At the RPA level, tetragonal lutetium nickel borocarbide in I4/mmm (structure from r2SCAN relaxation) shows an incompressibility of 190 GPa. In experiments on As4S3 (Pnma), the bulk modulus is 17 GPa (dimorphite, isothermal, static compression). At the DFT (PBEsol) level, dimorphite (tetraarsenic trisulfide) shows an incompressibility of 8 GPa. In the lab, ZnCO3 (R-3c) shows a bulk modulus of 124 GPa. At the PBE0 level, smithsonite (ZnCO3) in R-3c shows an incompressibility of 129 GPa. Experimentally, Na2S (Fm-3m) has a bulk modulus of 49.4 GPa (antifluorite). At the hybrid DFT (HSE06) level, antifluorite sodium sulphide in Fm-3m shows an incompressibility of 30 GPa. As measured, CuFe2S3 (Pnma) has a bulk modulus of 64 GPa (orthorhombic cubanite, powder, 300 K, XRD volume compression). According to LAK, orthorhombic CuFe₂S₃ has an incompressibility of 66 GPa. Measurements on Os (P63/mmc) find a bulk modulus of 373 GPa (hcp, 298 K, annealed). According to DFT (PBEsol), hcp osmium has an incompressibility of 435 GPa. Experiment gives GaSb (F-43m) a bulk modulus of 56 GPa (zincblende). According to RPBE, zinc-blende GaSb in F-43m has an incompressibility of 40 GPa. According to MS2, cubic Cs₂KMnF₆ has an incompressibility of 37 GPa. Measurements on TaC (Fm-3m) find a bulk modulus of 330 GPa. According to r2SCAN+rVV10, rock-salt TaC in Fm-3m has an incompressibility of 346 GPa. Measurements on Ba4Ru3O10 (Cmce) find a bulk modulus of 113.3 GPa (X-ray diffraction to 5.4 GPa). At the revPBE+D3 level, orthorhombic barium ruthenium oxide Ba₄Ru₃O₁₀ in Cmce shows an incompressibility of 101 GPa. In experiments on TbB4 (P4/mbm), the bulk modulus is 176.1 GPa (powder, 295 K, diamond-cell XRD to 10 GPa). According to rev-vdW-DF2, tetragonal terbium tetraboride in P4/mbm has an incompressibility of 184 GPa. In the lab, FeSO4·H2O (C2/c) shows a bulk modulus of 45 GPa (high-pressure diffraction). According to HSEsol, szomolnokite (FeSO₄·H₂O) in C2/c has an incompressibility of 53 GPa. In the lab, ZnSnP2 (I-42d) shows a bulk modulus of 69.4 GPa (chalcopyrite, 298 K). According to vdW-DF3-opt2, chalcopyrite zinc tin phosphide in I-42d has an incompressibility of 68 GPa. Experiment gives NaBrO3 (P213) a bulk modulus of 29.96 GPa (cubic, single crystal, 298 K, Hill average of single-crystal constants, adiabatic, ultrasonic pulse). According to r2SCAN+rVV10, cubic sodium bromate in P2₁3 has an incompressibility of 37 GPa. In the lab, BiB3O6 (C2) shows a bulk modulus of 38 GPa (high-pressure powder XRD). At the r2SCAN0 level, BIBO (BiBO) shows an incompressibility of 55 GPa. When CoF2 (P42/mnm) is measured, the bulk modulus is 102 GPa. At the r2SCAN+rVV10 level, CoF2 in P42/mnm shows an incompressibility of 123 GPa. As measured, MgWO4 (P2/c) has a bulk modulus of 160 GPa (wolframite, powder, high-pressure x-ray diffraction). At the r2SCAN+D4, under hydrostatic pressure level, monoclinic magnesium tungsten oxide shows an incompressibility of 152 GPa. Measurements on Pb (Fm-3m) find a bulk modulus of 41 GPa. At the optB86b-vdW level, Pb in Fm-3m shows an incompressibility of 45 GPa. In the lab, IrAs3 (Im-3) shows a bulk modulus of 150 GPa (skutterudite). According to HSE06+D3, skutterudite iridium triarsenide has an incompressibility of 166 GPa. Experiment gives CaMoO4 (I41/a) a bulk modulus of 82 GPa (high-pressure X-ray diffraction). According to RPBE, powellite (calcium molybdate) has an incompressibility of 61 GPa. Experiment gives ZnS (P63mc) a bulk modulus of 76 GPa (single crystal). According to revTPSS, wurtzite zinc sulphide has an incompressibility of 72 GPa. As measured, LaB6 (Pm-3m) has a bulk modulus of 163.2 GPa (single crystal, 300 K, derived from measured elastic constants, sound velocity). According to RPA, cubic lanthanum hexaboride in Pm-3m (structure from r2SCAN relaxation) has an incompressibility of 183 GPa. Experiment gives NaSi3BO8 (P-1) a bulk modulus of 68.7 GPa (triclinic feldspar, B ordered in T1o, high-pressure powder X-ray diffraction). According to r2SCAN+rVV10, Reuss's bound, as under hydrostatic pressure, reedmergnerite (NaSi₃BO₈) has an incompressibility of 74 GPa. When Mg10Si3O14(OH)4 (superhydrous phase B, Pnnm) is measured, the bulk modulus is 142.6 GPa (quartz pressure standard, diamond anvil cell). At the r2SCANh level, orthorhombic Mg₁₀Si₃O₁₄(OH)₄ in Pnn2 shows an incompressibility of 156 GPa.